Simulation summary

| Formula | Symmetry | experimental value | Functional | Remark | Bulk modulus [GPa] |
|---|---|---|---|---|---|
| MgScCu2 | P63/mmc | - | DFT-PBEsol | - | 88 |
| TaWAu | P4/nmm | - | PET-OMAD-S (machine-learned potential) | - | 235 |
| 2H-BaNiO3 | - | - | DFT (r2SCAN) | - | 99 |
| orthorhombic AuAg4In | Cmmm | - | SevenNet-0 (machine-learned potential) | - | 93 |
| Ca2PdPtIn | C2 | - | PET-OMAD-S (machine-learned potential) | - | 69 |
| orthorhombic InAlBP3 | Imm2 | - | SevenNet-l3i5+D3(BJ) (machine-learned potential) | doubtful: it relaxed to a cell whose proportions differ from the given one's by over 8% | 90 |
| Ca2PdCuAl4 | Amm2 | - | DFT-PBEsol | - | 63 |
| orthorhombic Sr2IrGe | Amm2 | - | DFT-PBEsol | - | 46 |
| monoclinic VO2 | C2/m | VO2 (monoclinic M1, P21/c): bulk modulus 213 GPa (300 K, high-pressure powder XRD) | DFT (r2SCAN) | - | 157 |
| hexagonal Sc2SnN | P63/mmc | - | PET-OMat-S (machine-learned potential) | - | 104 |
| rhombohedral Cd2HfTiO6 | R3 | - | MACE-MPA-0 (machine-learned potential) | - | 136 |
| rock-salt LaTe | - | bulk modulus 60.6 GPa | DFT (r2SCAN) | - | 58 |